compound & symmetry & system & theory & remark & result & observed \\
\hline
CuCo & R-3m & -1.5% uniaxial deformation along [11-20] & PBE & - & length of lattice vector c 12.75 Å; density ρ 8.946 g/cc; ⟨d_NN⟩ 2.459 Å; minimum first-shell coordination distance d_min of Co 2.459 Å; maximum first-shell Co–neighbour separation r_max 2.566 Å; ⟨ε_⊥⟩ 0.441 % & - \\
MoReSe4 & - & sheet, +1.6% uniaxial strain in its plane, at right angles to a shortest lattice vector, other dimensions held & r²SCAN & - & calculated electronic band gap 0.0 eV & - \\
L10 iron platinum & P4/mmm & (001) plane strained biaxially by +0.5% & PW91 & - & magnetic moment per atom 1.6 μB/atom & unstrained FePt (P4/mmm): net moment = 1.7 μB/atom \\
ZrSi2O6 & C222 & (001) plane strained biaxially by +2.4% & PBE & - & calculated electronic band gap 5.0 eV & - \\
wurtzite zinc sulfide & P63mc & (0001) plane strained biaxially by -0.5% & PBEsol+D3(BJ) & - & elastic strain energy 0.646 meV per atom; avg. in-plane stress (+ = tension) -0.830 GPa & - \\
InZnScO4 & R3m & -2.4% uniaxial deformation along [11-20] & PBEsol & without LO-TO splitting & highest-frequency Γ mode without LO–TO splitting 645 cm^-1 & - \\
In2GaAs3 & I-4m2 & - & HSE06 & - & calculated E_g (direct) 0.626 eV & - \\
Cd3ZnO4 & C2/m & - & PBE & - & ΔE_f -1.0 eV/atom & - \\
Fe2CoNi & P4/mmm & +2% biaxial strain in the (001) plane & WC & - & magnetic moment per atom 1.9 μB/atom & - \\
Ge2Sb2S5 & Cm & (001) plane strained biaxially by +2% & r²SCAN & - & maximum first-shell S–neighbour separation r_max 3.224 Å; ε_zz (z normal to the (001) plane) -1.100 % & - \\
Zn6CdO7 & Imm2 & - & mBJ & - & electron effective mass m* 0.32 m₀ & - \\
hexagonal tungsten carbide & - & lattice parameters set to WN values & CHGNet 0.3.0 (machine-learned potential) & - & C44 48.05 GPa; ν (Hill average) 0.385; longitudinal wave speed c_L in a polycrystal 5.508 km s⁻¹; S-wave velocity of the polycrystalline material 2.382 km s⁻¹; Debye temperature from elastic constants 367.0 K & unstrained WC (P-6m2): C44 = 328 GPa (single crystal), Poisson's ratio = 0.22 (298 K), longitudinal speed of sound = 7.18 km/s (ceramic, 98.5% dense, sound velocity measurement), transverse speed of sound = 4.3 km/s (ceramic, hot-pressed, 2.8 wt% W2C, about 1% porosity), Debye temperature = 617 K (from elastic constants, per gram-atom basis, average or preferred value) \\
In8AuSb & C222 & - & r²SCAN & - & ΔE_f -0.1 eV/atom & - \\
CrB-type vanadium monoboride & Cmcm & - & PBEsol & - & D(E) averaged from about 0.2 eV below to about 0.2 eV above E_F 0.308 states/eV per atom; average Fermi velocity 3.877 10⁵ m/s & - \\
Cs2VPbCl6 & Fm-3m & on the lattice of Cs2VPbBr6 & HSE06 & - & maximum local spin moment 2.682 μB & - \\
ordered Ba0.5Sr0.5MoO3 & P4/mmm & - & r²SCAN & - & calculated electronic band gap 0.0 eV & - \\
Al2Ni6Y3 & Im-3m & - & PBE & - & volume per atom 16 Å^3/atom & volume = 16.10 Å³/atom (diffraction) \\
AgPt & Pm-3m & - & EAM (force field) & - & volume per atom 16 Å^3/atom & - \\
Al5Rh2Ru3 & P4/mmm & (100) plane strained biaxially by +2% & r²SCAN & doubtful: it includes the strain energy of another functional's geometry & elastic strain energy 9.421 meV per atom & - \\
B2 RuAl & - & - & PBE & - & volume per atom 14 Å^3/atom & volume = 13.39 Å³/atom (diffraction) \\
MgZn5Se3Te3 & P3m1 & - & HSEsol & - & calculated E_g (direct) 1.601 eV & - \\
Al3Ag2Co & P3m1 & AFM stacking of FM (10-10) layers & PBEsol & - & density ρ 6.594 g/cc; ⟨d_NN⟩ 2.625 Å & - \\
ordered CoGe0.5Si0.5 & P21 & - & vdW-DF-cx & - & calculated electronic band gap 0.0 eV & - \\
cesium monoantimonide (CsSb) & P63/mmc & - & r²SCAN & - & density ρ 2.819 g/cc; ⟨d_NN⟩ 3.777 Å; cell parameter a 6.772 Å; length of lattice vector c 7.554 Å; smallest separation between any cesium atom and another atom 3.777 Å & CsSb (P212121): density = 4.58 g/cm³ (X-ray) \\
Al4PAs2Sb & P3m1 & - & r²SCAN & - & C33 155.3 GPa; C44 33.28 GPa; ν (Hill average) 0.259; Vickers hardness predicted by an empirical model 6.227 GPa; longitudinal wave speed c_L in a polycrystal 5.952 km s⁻¹; S-wave velocity of the polycrystalline material 3.394 km s⁻¹ & - \\
IrRhCo2 & Cm & +1% uniaxial strain along [010] & optB88-vdW & - & D(E) averaged from about 0.2 eV below to about 0.2 eV above E_F 1.460 states/eV per atom; average Fermi velocity 3.098 10⁵ m/s; DOS spin polarization near E_F -6.13 %; maximum local spin moment 1.087 μB & - \\
Ti2ZnN2 & P4mm & - & PBE & - & D(E) averaged from about 0.2 eV below to about 0.2 eV above E_F 0.508 states/eV per atom & - \\
Ge2Sc2Te5 & P-3m1 & +0.75% uniaxial strain along [0001] & B3LYP & - & calculated electronic band gap 1.5 eV & - \\
SnZrS3Se & P3m1 & -1.5% uniaxial deformation along [1-100] & PBE+D3(BJ) & - & ⟨ε_⊥⟩ 0.351 % & - \\
CaCu5-type Ni5Y & - & - & LDA (VWN) & - & D(E) averaged from about 0.2 eV below to about 0.2 eV above E_F 1.275 states/eV per atom & - \\
BaCd2P2 & P-3m1 & -1.6% biaxial strain in the (0001) plane & PBE & - & elastic strain energy 4.840 meV per atom; avg. in-plane stress (+ = tension) -1.891 GPa & - \\
ordered Sn0.5Si1.5GeC & P3m1 & - & LDA & - & D(E) averaged from about 0.2 eV below to about 0.2 eV above E_F 0.093 states/eV per atom & - \\